{"compound": "ordered Mg0.5Zn0.5O", "space_group": "P3m1, No. 156", "method": "r2SCAN0", "theoretical lowest direct bandgap [eV]": 4.568, "measured": "Mg0.5Zn0.5O (alloy, P63mc): band gap = 4.5 eV (film)"}
{"compound": "BaVO2H", "space_group": "P4/mmm, No. 123", "method": "AM05", "volume per atom [Å^3/atom]": 12.1}
{"compound": "CaCdC4N4S4", "space_group": "C2", "method": "hybrid DFT (HSE06)", "theoretical lowest direct bandgap [eV]": 4.093}
{"compound": "Ca2Pd3Cu", "space_group": "R-3m, No. 166", "system": "cell parameters taken from Ca2Pd3Ag", "method": "hybrid DFT (HSE06)", "theoretical energy band gap [eV]": 0.00}